First-principles data

r2SCAN meta-GGA predicts that the (11-20) surface of In2AlP2Sb (P-3m1) (3.8 Å film) has a mean distance to the nearest neighbour of 2.484 Å, a distance between the film's outermost nuclei of 2.841 Å and a shortest distance between two atoms of 2.328 Å.
DFT (PBE) predicts that PbFCl-type BaFI has a theoretical band gap of 4.0 eV.
MACE-MPA-0 (machine-learned potential) gives a (11-20) slab of Ag (silver) (No. 166) (7.2 Å thick film) a surface energy of 0.8 J/m². Experimentally, Ag (Fm-3m) has a mean surface energy of 1.14 J/m² (crystal-vapour).
DFT (PBEsol) predicts that a (101) slab of TlSe (thallium monoselenide) (No. 140) (10.3 Å thick film) (remark: doubtful: it includes the strain energy of another functional's geometry) has a surface energy of 0.4 J/m².
DFT (PBEsol) predicts that a (010)-oriented film of Ta2O5 (tantalum pentoxide) (≈13 Å thick, O → Se substitution at the outermost O sites) has a work function of 4.4 eV.
DFT (PBEsol) gives the neutral V_Si defect (site 8 of 9) in ordered Ge0.1Si0.9 (No. 160) (30-atom simulation cell, Ge-rich chemical potentials) a defect formation energy of 2.7 eV.
DFT (PBEsol) predicts that the (001) surface of monoclinic LaTaO4 (P21/c) (3.8 Å film) has a theoretical smallest direct gap of 4.260 eV.
DFT (PBEsol) predicts that a (100) slab of AlCoRu (No. 107) (7.1 Å thick film) has a surface energy of 2.8 J/m².
DFT (PBE) gives a (11-20)-oriented film of ordered In0.5Ga0.5N (slab thickness of about 8 Å, indexed in the ordered cell, In atoms nearest the surface replaced with Al) an ionization potential of 5.6 eV.
r2SCAN meta-GGA predicts that a (100) slab of Ga2Zr3 (No. 127) (7.3 Å thick film) has a density of states within about 0.2 eV of the Fermi level of 1.314 states/eV per atom.
r2SCAN meta-GGA predicts that In2Zn2Se3S (No. 123) has a density of 6.161 g/cm³, a mean distance to the nearest neighbour of 2.765 Å, a lattice constant a of 5.530 Å, a lattice constant c of 5.547 Å, a mean distance from In to its 6 nearest neighbours of 2.768 Å and a mean distance from Zn to its 6 nearest neighbours of 2.768 Å.
SCAN gives a (110) slab of MoIrO5 (No. 38) (6.8 Å thick film) (remark: doubtful: it includes the strain energy of another functional's geometry) a surface energy of 1.1 J/m².
DFT (PBE) gives the C_N defect in GaN (gallium nitride) (1 out of 18) (remark: doubtful: the moment doesn't fit the electron count, so bands are partly filled on this k-mesh) a net spin moment of the cell of 0.767 μB and a largest spin moment on one atom of 0.144 μB.
DFT (PBE) predicts that the (101) surface of Mg2Zn (I4/mmm) (15.5 Å film) has a surface energy of 0.8 J/m².
LAK predicts that the neutral Li_i defect in AlAs (aluminum arsenide) (54-atom simulation cell, Al-rich chemical potentials) (remark: doubtful: it includes the strain energy of another functional's geometry) has a defect formation energy of 1.0 eV.
DFT (PBEsol) predicts that Ba2F2BrI (No. 99) has a volume of 26 Å³ per atom.
DFT-LDA gives the In_Sn defect in zinc-blende Sn0.5Ge0.5 (x_In = 12.5%) a density of states within about 0.4 eV of the Fermi level of 0.173 states/eV per atom.
r²SCAN+rVV10 gives MoWS2Se2 (No. 156) a theoretical widest gap near the Fermi level of 0.823 eV and a theoretical gap between filled and empty levels of 0.823 eV. In the lab, MoWS2Se2 (alloy, P63/mmc) shows an optical gap of 1.74 eV (nanostructure, UV-Vis absorbance).
PET-MAD-S 1.6 (machine-learned potential) gives a (111) slab of Tl2SnCl6 (thallium hexachlorostannate) (No. 225) (5.9 Å thick film) a surface energy of 0.1 J/m².
PET-MAD-S 1.6+D3(BJ) (machine-learned potential) gives ordered WSe1.5Te0.5 (No. 11) a shear modulus (Hill average) of 28.08 GPa, a Young's modulus (Hill average) of 68.99 GPa and a Poisson's ratio (Hill average) of 0.229.
r2SCAN meta-GGA predicts that a (111) slab of L12 In3Sc (No. 221) (10.3 Å thick film) (remark: doubtful: it includes the strain energy of another functional's geometry) has a surface energy of 0.6 J/m².
DFT (PBE) gives FeCo (No. 65) a net moment of 2.2 μB per atom. In experiments on FeCo (ordered CsCl type, Pm-3m), the saturation moment per atom is 2.5 μB (298 K, atomically ordered, approximate value).
r2SCAN meta-GGA gives Cl substituting for O (2-fold site) in ZnWO4 (P2/c) (1 in 16) a net spin moment of the cell of 1 μB.
DFT-LDA predicts that AlGaIn4As6 (No. 1) has a lattice constant a of 4.164 Å, a lattice constant b of 7.210 Å and a lattice constant c of 11.01 Å.
DFT (PBEsol) gives Hg3Cd2SeTe4 (No. 44) (remark: without LO-TO splitting) a top optical phonon of 165 cm⁻¹.
DFT-LDA predicts that ZrHfO4 (Pc) has a volume of 11 Å³ per atom.
DFT (PBEsol) gives a (11-20) slab of RuMo (No. 187) (9.6 Å thick film) a work function of 4.3 eV.
PET-OMat-S+D3(BJ) (machine-learned potential) gives the neutral In_i defect in ordered InSe0.5S0.5 (No. 160) (pure-element reservoirs, 28-atom supercell) a defect formation energy of 1.6 eV.
DFT-LDA gives a (110) slab of CsCl-type CuPd (6.4 Å thick film) a surface energy of 2.2 J/m².
DFT (PBEsol) gives the Zn_Al defect (next to 1 As and 3 P) in ordered AlP0.5As0.5 (No. 160) (biaxially strained by +4.5% in the (0001) plane ({111} in cubic notation), substituted fraction 1/14) a lattice constant a of 4.119 Å, a lattice constant c of 18.74 Å, a mean distance from the doped site to its 4 nearest neighbours of 2.468 Å and a change in volume per atom of -0.724 %.
DFT (PBEsol) predicts that a (001) slab of GaLuO3 (No. 12) (17.9 Å thick film) has a surface energy of 1.6 J/m².
DFT (PBEsol) predicts that a (10-10) slab of GaSe (gallium selenide) (No. 194) (13.1 Å thick film) has a work function of 4.9 eV. Experiment gives GaSe (P-6m2) a work function of 5.2 eV (ultraviolet photoemission in ultrahigh vacuum).